| crystal | space group | system | lab value | functional | remark | result |
|---|---|---|---|---|---|---|
| Hf2Li intermetallic | I4/mmm, no. 139 | - | - | DFT (LDA) | - | average volume per atom 19.5 Å³ per atom |
| InGaAl2S5O | P1, no. 1 | -3% biaxial strain in the (001) plane | - | DFT-PBEsol | doubtful | conduction-band effective mass 0.22 m_e |
| ScVAs2 | R-3m | - | - | PET-OMat-S (machine-learned potential) | without LO-TO splitting | top zone-centre optical mode 250 cm^-1 |
| MgBi intermetallic | P-6m2, no. 187 | +1% biaxial strain in the (0001) plane | - | DFT-PBEsol | - | softest optical mode frequency at q = 0 (negative if unstable) 112.7 cm^-1 |
| ordered Sn0.25Si0.25Ge0.5 | P-4m2, no. 115 | +1.2% uniaxial strain along [001] | - | DFT-PBE | - | computed band gap 0.00 eV |
| cubic perovskite YAlO3 | - | - | - | DFT (LDA) | - | computed band gap 2.78 eV |
| Ti2Pt2GeSi | P-4m2, no. 115 | - | - | DFT-r2SCAN | - | softest optical mode frequency at q = 0 (negative if unstable) 114.8 cm^-1 |
| Hf2Au intermetallic | I4/mmm, no. 139 | -1.5% uniaxial strain along [100] | unstrained Hf2Au (I4/mmm): volume 20.19 Å³/atom (diffraction) | revTPSS | - | average volume per atom 19.7 Å³ per atom |
| rhombohedral Al4C3 | - | +3% biaxial strain in the (0001) plane | - | DFT (LDA) | - | computed minimum direct energy gap 2.021 eV |
| iron nickel hafnium oxide (FeNiHf2O6) | R3, no. 146 | +1.5% biaxial strain in the (0001) plane | - | DFT-PBEsol | - | magnetic moment per atom 0.60 μ_B/atom |
| AlBAs2 | P-6m2, no. 187 | - | - | PBE+D3 | - | average volume per atom 22.5 Å³ per atom |
| sodium oxide (NaO) | Immm, no. 71 | -3.6% biaxial strain in the (010) plane | - | r²SCAN+D3(BJ) | - | computed minimum direct energy gap 2.709 eV |
| Ag3Cu3Sn2 intermetallic | Pm, no. 6 | - | - | DFT-PBE | - | average volume per atom 17.3 Å³ per atom |
| Au2Cu2InSn intermetallic | I4mm, no. 107 | - | - | revTPSS | - | D(E) averaged from about 0.2 eV below to about 0.2 eV above EF 0.305 states/eV per atom |
| GaInB2N4 | Cm | - | - | DFT-PBEsol | - | softest optical mode frequency at q = 0 (negative if unstable) 111.4 cm^-1; relative permittivity εr (electronic contribution, averaged over directions) 6.348; directionally averaged long-wavelength refractive index 2.519 |
| hafnium tungsten silicide (Hf4WSi5) | R-3m, no. 166 | - | - | DFT-PBE | - | computed band gap 0.00 eV |